## Mn2Fe2Ni3 (R3m), at 5 GPa
PBEsol results
magnetic moment per atom: 0.43 μB/atom

## Nb₄IrRhAl₆ (P-3m1)
PBEsol results
N(E) within ~0.4 eV of E_F: 0.552 states/eV per atom

## Pt12Ni2Ru (I4/m)
r2SCAN results
N(E) within ~0.4 eV of E_F: 1.220 states/eV per atom
spin polarisation near the Fermi level: -16.06 %
highest spin magnetic moment among all atomic sites: 1.218 μB

## Hf₃Ga₂ (P4/mbm), +3% biaxial strain in the (001) plane
r2SCAN+SOC results
N(E) within ~0.2 eV of E_F: 0.877 states/eV per atom
average in-plane stress (σ_xx + σ_yy)/2 (tensile > 0): 2.171 GPa

## Au6CuAl2 (C2/m), +3.6% biaxial strain in the (001) plane
r2SCAN results
atomic volume: 16.9 Å³ per atom

## Ag₃LaAs₂ (P-3m1)
PBEsol results
atomic volume: 20.1 Å³ per atom

## NbTi₂Si₂C₅ (P3m1)
WC results
calculated energy band gap: 0.00 eV

## BeP2 (P21/c)
SevenNet-l3i5+D3(BJ) (machine-learned potential) results
atomic volume: 15.6 Å³ per atom

## C₂H₂N₆O₄ (P2₁/c)
r2SCAN+D3(BJ) results
calculated energy band gap: 3.47 eV

## SiO2 (P21/c), -2.25% biaxial strain in the (100) plane
PBEsol results
length of lattice vector c: 17.05 Å
mass density: 2.109 g/cm3
mean nearest-neighbor separation: 1.614 Å
shortest Si nearest-neighbour distance: 1.603 Å
maximum first-shell bond length around silicon: 1.628 Å
observed: unstrained SiO2 (amorphous, fused quartz fiber): density 2.2 g/cm³

## InCrO₂ (C2/m), +0.75% biaxial strain in the (010) plane
PBEsol results
atomic volume: 12.5 Å³ per atom

## Co₆Al (R-3)
PET-OMat-S (machine-learned potential) results
remark: without LO-TO splitting
maximum zone-center phonon frequency (no LO-TO splitting): 352 cm-1

## Mn₃Si₂Te₆ (P-31c), at 1.5 GPa
MACE-MPA-0 (machine-learned potential) results
remark: not the ground state
atomic volume: 27.0 Å³ per atom

## KSrBi (P4/nmm)
PBEsol results
remark: doubtful
average ε_∞: 7.232
polarization-averaged long-wavelength refractive index: 2.689

## Zn₅CdGeO₈ (Immm), on the lattice of Zn5CdSnO8
HSE06 results
calculated E_g^dir: 2.175 eV
median photon energy hν for optical transitions: 10.06 eV

## SrAgZn (P-62m)
PBEsol results
lowest optical phonon frequency at Γ (imaginary shown as negative): 40.67 cm-1

## LaMnO₃ (Imma)
r2SCAN results
atomic volume: 12.0 Å³ per atom
observed: LaMnO3 (Pnma): volume 12.12 Å³/atom (diffraction)

## Fe₂Ni₉As (P4/mmm), at 2.5 GPa
optPBE-vdW results
N(E) within ~0.4 eV of E_F: 0.945 states/eV per atom
spin polarisation near the Fermi level: -47.96 %
highest spin magnetic moment among all atomic sites: 2.901 μB

## Pt₄Ni₃Sn (I4/mmm), spins alternating (110) planes
PBEsol results
mass density: 16.11 g/cm3
mean nearest-neighbor separation: 2.628 Å

## Ni₂AuAl₄ (R-3m)
MACE-MPA-0 (machine-learned potential) results
atomic volume: 16.0 Å³ per atom

## PbMgSnS3 (P3m1)
MS0 results
electron effective mass: 0.32 mₑ

## Kr (Fm-3m), at 8 GPa
HSE06+D3 results
calculated energy band gap: 9.31 eV
observed: Kr (solid, Fm-3m) at ambient pressure: band gap 11.61 eV

## CH7F5N6O2S (P-1), at 2 GPa
HSE06+D3(BJ) results
electron effective mass: 6.77 mₑ

## La₂Hf₂O₇ (P2₁)
r2SCAN results
mass density: 7.913 g/cm3
mean nearest-neighbor separation: 2.100 Å
lattice parameter a: 8.038 Å
length of lattice vector b: 5.726 Å
length of lattice vector c: 13.77 Å
β angle of the conventional unit cell: 98.40 deg
observed: La2Hf2O7 (pyrochlore, Fd-3m): density 7.84 g/cm³

## La₄FeCuCo₂Ge₈ (Cm), at 7.5 GPa
HSE06 results
N(E) within ~0.4 eV of E_F: 0.293 states/eV per atom

## SrZn₃Ga (I4mm)
MS2 results
remark: doubtful: it includes the strain energy of another functional's geometry
E_form: -0.27 eV per atom

## MnNi5 (Imm2)
PET-OMat-S (machine-learned potential) results
remark: not the ground state
Θ_D (elastic): 436.5 K

## chalcopyrite CuGaS₂
vdW-DF3-opt2 results
E_form: -0.67 eV per atom

## ordered Sn₀.₅Ge₀.₅Se₀.₁₂₅S₀.₁₂₅Te₀.₇₅ (Pm)
LDA results
calculated E_g^dir: 0.458 eV

## IrAsS (Pmn2₁)
OFR2 results
calculated E_g^dir: 1.565 eV

## Ti₂RhAl₂ (R3m)
PBEsol results
mass density: 5.375 g/cm3
mean nearest-neighbor separation: 2.679 Å
lattice parameter a: 2.881 Å
average distance from the Rh site to its 6 nearest neighbors: 2.599 Å

## Sr2WTiO6 (C2/m)
optB88-vdW results
N(E) within ~0.2 eV of E_F: 0.283 states/eV per atom